Calculations on Si substituting for N in AgNO2 in Imm2 (1 in 8) with DFT (LDA) yield a calculated widest DOS gap near the Fermi level EF of 0.971 eV and a calculated E_LUMO − E_HOMO of 0.000 eV.
Calculations on a neutral Mo vacancy in MoWO6 in P4mm (32-atom cell) with DFT-PBE (remark: doubtful: the moment doesn't fit the electron count, so bands are partly filled on this k-mesh) yield a calculated widest DOS gap near the Fermi level EF of 0.893 eV and a calculated E_LUMO − E_HOMO of 0.000 eV.
Calculations on orthorhombic ordered Sn0.2Si0.8C in Imm2 with TPSS yield a calculated widest DOS gap near the Fermi level EF of 0.825 eV and a calculated E_LUMO − E_HOMO of 0.825 eV.
Measurements on undoped BN (phase not stated) find a band gap of 6.0 eV. With DFT-PBEsol, we obtain for a neutral B interstitial in orthorhombic boron nitride in Cmc2_1 (32-atom simulation cell, +1.6% equibiaxial strain parallel to (11-20)) a calculated widest DOS gap near the Fermi level EF of 1.633 eV and a calculated E_LUMO − E_HOMO of 0.000 eV.
Measurements on InGaZnO4 (R-3m) find a band gap of 3.5 eV (single crystal). Calculations on orthorhombic IGZO in Imma with DFT-PBEsol yield a calculated widest DOS gap near the Fermi level EF of 1.624 eV and a calculated E_LUMO − E_HOMO of 1.624 eV.
With HSE06@PBE, we obtain for Ge on the P site in orthorhombic AsO4P in Pnma (on 1 of 8 sublattice sites) a calculated widest DOS gap near the Fermi level EF of 4.535 eV, a calculated E_LUMO − E_HOMO of 1.731 eV, a net spin magnetisation per cell of 1 μB and a maximum local spin moment of 0.412 μB.
Calculations on Bi on the Sn site in a sheet of tin diselenide (doped with 25% bismuth) with HSE03 yield a calculated widest DOS gap near the Fermi level EF of 0.461 eV and a calculated E_LUMO − E_HOMO of 0.000 eV.
As measured, Mg0.5Zn0.5O (alloy) has a band gap of 4.5 eV (film, metastable solid solution). Calculations on hexagonal ordered Mg0.5Zn0.5O in P-6m2 with SCAN yield a calculated widest DOS gap near the Fermi level EF of 1.718 eV and a calculated E_LUMO − E_HOMO of 1.718 eV.
With DFT-PBE, we obtain for Ni on the Al site (site 1 of 3) in orthorhombic AlAsGaP in Fmm2 (doped with 25% nickel) a calculated widest DOS gap near the Fermi level EF of 0.735 eV and a calculated E_LUMO − E_HOMO of 0.000 eV.
Calculations on a sheet of H2MnO2 with DFT-HSE06 yield a calculated widest DOS gap near the Fermi level EF of 1.897 eV, a calculated E_LUMO − E_HOMO of 1.897 eV and a maximum local spin moment of 4.593 μB.
When undoped Ga0.5In0.5P (CuPt-ordered, R3m) is measured, the band gap is 1.85 eV (298 K, ordered alloy, smallest gap observed). With LAK, we obtain for a neutral P vacancy (next to 1 Ga and 3 In) in CuPt-ordered InGaP2 in R3m (28-atom cell) a calculated widest DOS gap near the Fermi level EF of 1.851 eV and a calculated E_LUMO − E_HOMO of 0.000 eV.
Calculations on a neutral S-site vacancy in trigonal Ga3InSSe3 in P3m1 (+2% biaxial strain in the (0001) plane of the ordered structure, 32-atom supercell) with r2SCAN+D4 yield a calculated widest DOS gap near the Fermi level EF of 0.553 eV and a calculated E_LUMO − E_HOMO of 0.328 eV.
Calculations on a sheet of WSeS with DFT-HSE06 yield a calculated widest DOS gap near the Fermi level EF of 2.338 eV and a calculated E_LUMO − E_HOMO of 2.338 eV.
As measured, MgO3Zn2 (alloy, P63mc) has a band gap of 3.99 eV (film, optical transmission). Calculations on N on the O site (site 4 of 4) in orthorhombic MgO3Zn2 in Pmm2 (on 1 of 24 sublattice sites) with DFT-PBE yield a calculated widest DOS gap near the Fermi level EF of 0.846 eV and a calculated E_LUMO − E_HOMO of 0.209 eV.
Calculations on monoclinic BrClV in Cm with vdW-DF2 yield a calculated widest DOS gap near the Fermi level EF of 1.522 eV and a calculated E_LUMO − E_HOMO of 1.522 eV.
Calculations on S on the N site (next to 2 In, 2 Sc and 2 Y) in orthorhombic InN4Sc2Y in Pmmm (on 1 of 16 sublattice sites) with DFT-PBE yield a calculated widest DOS gap near the Fermi level EF of 0.782 eV and a calculated E_LUMO − E_HOMO of 0.000 eV.